Within DFT (LDA), orthorhombic AgNa2Sb (space group Cmcm, No. 63) is found to have a volume of 24 Å³ per atom. Experimentally, it has a volume of 26.50 Å³/atom (diffraction).

The (11-20) surface of trigonal GaInPAs (space group P3m1, No. 156) (6.1 Å slab) was studied in HSEsol, where its calculated smallest direct gap equals 1.874 eV.

orthorhombic Co2ReWP2 (space group Pmn2_1, No. 31) was studied in SevenNet-l3i5 (machine-learned potential), where its formation energy equals -0.5 eV per atom.

Within DFT (PBE), the (11-20) surface of rhombohedral TaSiC2 (space group R3m, No. 160) (6.4 Å slab) is found to have an electron affinity of 3.8 eV.

Within DFT (PBE), V(Al)^{0} (site 3 of 3) in hexagonal Al5Mo (space group P6_322, No. 182) (supercell of 36 atoms) is found to have a density of states within about 0.4 eV of the Fermi level of 0.302 states/eV per atom.

zinc-blende AlP was studied in PET-OMat-S (machine-learned potential), where its volume equals 21 Å³ per atom.

Rh was studied in rSCAN, where its density of states within about 0.2 eV of the Fermi level equals 1.280 states/eV per atom and its mean Fermi velocity equals 6.254 10⁵ m/s.

The (100) surface of tetragonal Cu2LaSi2 (space group I4/mmm, No. 139) (8.2 Å slab) was studied in DFT (PBE) (remark: doubtful: it includes the strain energy of another functional's geometry), where its surface energy equals 1.4 J/m².

tetragonal HfC (space group I4/mmm, No. 139) (at a (001) biaxial strain of +0.5%) was studied in DFT (PBEsol), where its lattice constant a equals 3.272 Å and its lattice constant c equals 4.596 Å.

monoclinic SnTi2TaSe8 (space group P2/m, No. 10) was studied in PBE+D3(BJ), where its lattice constant a equals 6.420 Å, its lattice constant b equals 3.559 Å and its lattice constant c equals 11.81 Å.

luzonite-type In0.25Ga0.75N was studied in SevenNet-l3i5+D3(BJ) (machine-learned potential), where its formation energy equals -0.4 eV per atom.

The (100) surface of monoclinic NbAlO4 (11.6 Å slab) was studied in DFT (PBEsol), where its calculated band gap equals 3.3 eV.

Within HSE06@PBE, a sheet of Ga2SeS (space group C2/m) (1 layer) is found to have an ionization energy of 6.6 eV.

Within PBEsol+D3(BJ), the (11-20) surface of rhombohedral BiAgS2 (space group R-3m, No. 166) (4.1 Å slab) is found to have an ionization energy of 5.4 eV.

The (110) surface of L10 FeNi (5.2 Å slab) was studied in DFT (PBEsol), where its density of states within about 0.2 eV of the Fermi level equals 1.036 states/eV per atom and its largest spin moment on one atom equals 2.940 μB.

Within DFT (PBEsol), a (10-10) slab of MoTiN2 (around 7 angstroms thick, outermost nitrogen swapped out for arsenic) is found to have a density of states within about 0.2 eV of the Fermi level of 0.651 states/eV per atom.

cubic ordered Cs0.25Rb0.75H (space group Pm-3m, No. 221) was studied in DFT (PBEsol), where its electron effective mass equals 0.46 electron masses.

Within DFT (PBEsol), rhombohedral CdMgSTe (space group R3m, No. 160) is found to have a volume of 28 Å³ per atom.

A two-dimensional structure of monoclinic TiTaS2Se2 (space group C2/m, No. 12) (2-layer stack) was studied in PBE+D3(BJ), where its density of states within about 0.2 eV of the Fermi level equals 0.444 states/eV per atom.

Within DFT (r2SCAN), the (110) surface of orthorhombic HfSi2C3 (space group Cmc2_1, No. 36) (5.0 Å slab) is found to have an ionization energy of 3.7 eV.

Within HSE06@PBE, the (010) surface of orthorhombic CdAs (space group Pbca, No. 61) (3.9 Å slab) is found to have an ionization energy of 5.0 eV.

Within DFT (PBEsol), CsRbAgSbI6 (space group P4mm) is found to have a formation energy of -1.0 eV per atom.

Within revPBE, the (110) surface of anatase-type ZrO2 (space group I41/amd) (8.5 Å film) is found to have a calculated smallest direct gap of 3.448 eV. Measurements on bulk ZrO2 (monoclinic, P21/c) find a smallest direct gap of 5.3 eV (electron energy loss spectroscopy).

Within DFT (PBEsol), tetragonal WZrTe8 (space group P422, No. 89) is found to have a lattice constant a of 6.462 Å, a lattice constant c of 6.861 Å, a density of 7.510 g/cm³, a mean distance to the nearest neighbour of 2.834 Å and a shortest distance between two atoms of 2.823 Å.